Computed values

Calculations on the neutral arsenic vacancy (site 1 of 3) in Cu3AgBa2As4 (space group P-4m2, no. 115) (30-atom supercell, referenced to the pure elements) with r2SCAN yield a ΔEf of 0.68 eV. Calculations on the Ga2NiRh3(11-20) surface (space group P-3m1, no. 164) (slab thickness = 6.3 Å) with r2SCAN+rVV10 yield a net magnetization of 0.33 μ_B/atom. Calculations on a lead-for-scandium substitution in a sheet of Sc2Se3 (1-in-14 replacement) with r2SCAN+rVV10 (remark: doubtful) yield an ionization potential (IP) of 6.52 eV. Calculations on the Pd3Np(0001) surface (space group P6_3/mmc, no. 194) (slab thickness = 16.5 Å) with PBEsol yield a mean distance to the closest neighbouring atom of 2.821 Å, a slab thickness d between the centres of the outermost atoms of 14.40 Å and a shortest interatomic contact of 2.779 Å. Calculations on HfMoFe4 (space group F-43m) with r2SCAN yield a unit-cell parameter a of 6.919 Å. Calculations on a cobalt-for-titanium substitution in alpha-PbO2-type TiO2 (doped with 25% cobalt) with HSE12 yield a theoretical largest spacing between adjacent energy levels near the Fermi level of 2.171 eV, a theoretical E_gap (HOMO-LUMO) of 2.171 eV, a total magnetic moment per cell of 1 μ_B and a max. atomic spin moment ms of 1.064 μ_B. Measurements on TiO2 (Pbcn) find a band gap of 3.18 eV (powder, nanostructure, valence-loss EELS and UV-VIS diffuse reflectance). With r2SCAN, we obtain for the GaInBP3(0 1 0) surface (space group Cm, no. 8) (slab thickness = 5.5 Å) a conduction band minimum below the vacuum level of 4.84 eV. With r2SCAN, we obtain for the GaHf4AsN2(11-20) surface (space group P-6m2, no. 187) (slab thickness = 4.9 Å) an E_vac − EF of 3.64 eV. Calculations on a selenium-for-oxygen substitution (site 1 of 4) in modified spinel Zn2SiO4 (1-in-16 replacement) with LDA (remark: doubtful: it includes the strain energy of another functional's geometry) yield a substitution energy of 6.31 eV. Calculations on Sr2HfZrO6 (space group I4/m) with MS-B86bl yield an average volume per atom of 14.1 Å³ per atom. Calculations on the neutral gallium vacancy (site 1 of 3) in AlGa3As2Sb2 (space group P1, no. 1) (periodic cell with 32 atoms) with r2SCAN yield a theoretical largest spacing between adjacent energy levels near the Fermi level of 0.277 eV and a theoretical E_gap (HOMO-LUMO) of 0.000 eV. Calculations on a gold-for-tantalum substitution in AlB2-type TaB2 (space group P6/mmm, no. 191) (1-in-24 replacement) with r2SCAN yield a unit-cell parameter a of 3.093 Å, a c-axis lattice parameter of 3.335 Å, a mean distance between the dopant and its 12 nearest neighbours of 2.523 Å and a relative change in volume per atom of 0.988 %. With r2SCAN+D3(BJ), we obtain for the ZrSrSe3(0 1 0) surface (space group Pnma, no. 62) (slab thickness = 5.9 Å) a conduction band minimum below the vacuum level of 4.35 eV. With SOGGA, we obtain for a (110)-oriented film of Rh4RuHf5 (thickness ≈ 9 Å, Cu substituted for the outermost Rh) an E_vac − EF of 3.96 eV. Calculations on the InWO4(0 1 0) surface (space group Cmmm, no. 65) (slab thickness = 10.5 Å) with r2SCAN+rVV10 yield a N(E) within ~0.2 eV of EF of 0.570 states/eV per atom. Calculations on a tantalum-for-zirconium substitution (site 3 of 3) in NbZrCN (space group P3m1, no. 156) (1-in-12 replacement) with HSE06 yield a N(E) within ~0.4 eV of EF of 0.213 states/eV per atom.